DFT results

With r2SCAN, we obtain for Ba2 Br3 I3 Pb1 (space group #189) an elastic Debye temperature of 158.2 K.
Calculations on Cd2 Hg4 Mg2 Se7 Te1 (space group #107) with PET-OMat-S (machine-learned potential) yield an elastic Debye temperature of 195.3 K.
With PBEsol, we obtain for Ag2 Au8 Sc1 (space group #12) an elastic Debye temperature of 209.4 K.
Calculations on Ga3AlN3As (space group Pm) with PET-OMAD-S (machine-learned potential) yield an elastic Debye temperature of 488.4 K.
With HSE06, we obtain for HfTiO4 (space group I41md) an elastic Debye temperature of 580.8 K.
Calculations on As1 S5 Y6 (space group #12) with r2SCAN yield an elastic Debye temperature of 385.6 K.
With r2SCAN, we obtain for Li4Tl2ICl5 (space group I-42m) an elastic Debye temperature of 167.8 K.
Calculations on O5 Sr2 W1 (space group #5) with MACE-MPA-0 (machine-learned potential) yield an elastic Debye temperature of 244.6 K.
With PET-OMat-S (machine-learned potential), we obtain for Al2 Co3 Ni1 Pt4 (space group #38) an elastic Debye temperature of 351.7 K.
Calculations on CsZnCd3PAs2 (space group Fmmm) with SevenNet-l3i5 (machine-learned potential) yield an elastic Debye temperature of 155.3 K.
Measurements on BaZrO3 (Pm-3m) find a Debye temperature of 544 K (from elastic constants, ultrasonic pulse echo). Calculations on BaZrO3 (space group I4/mcm) with r2SCAN (remark: doubtful: two programs disagree under PBEsol) yield an elastic Debye temperature of 528.9 K.
With MACE-MPA-0 (machine-learned potential), we obtain for Co7 Rh1 W1 (space group #44) an elastic Debye temperature of 477.9 K.